Computed values

KInCl2F2 (Cmcm, orthorhombic) | HSE06 | calculated bandgap energy: 4.91 eV
CaAlSi (P63/mmc, hexagonal) | r2SCAN | formation energy per atom: -0.45 eV atom⁻¹
Bi2HgSe2Br4 (P21/c, monoclinic) | PBEsol | average volume per atom: 32.3 Å3/atom
Zr2Cu2Zn (P4/mbm, tetragonal) | r2SCAN | average volume per atom: 16.9 Å3/atom
Sr4Cd3Se7 (R3, rhombohedral) | HSE06 | calculated bandgap energy: 2.23 eV
RbGaCl4 (Pnma) | r2SCAN+rVV10 | average volume per atom: 29.5 Å3/atom; vs lab value: volume 30.68 Å³/atom (293 K, diffraction)
LiZnI7 (P1) | r2SCAN, of the electrons alone | refractive index: 2.269
CdZnGe2O6 (C2/c, monoclinic) | HSE06 | calculated bandgap energy: 3.55 eV
NaH (Fm-3m) | HSE06 | calculated bandgap energy: 4.83 eV
AgSb2Se3Br (P21/m, monoclinic) | r2SCAN | average volume per atom: 29.0 Å3/atom
Zr7Sn (P4/mmm, tetragonal) | r2SCAN | ρ_calc: 6.85 g/cc | ΔE vs. competing phases: 49 meV atom⁻¹ | crystal binding energy relative to isolated atoms: 5.55 eV atom⁻¹ | density of states at the Fermi level: 1.00 per eV per atom
alpha-cadmium(II) sulfate | r2SCAN | ion-clamped dielectric constant (r²SCAN): 2.99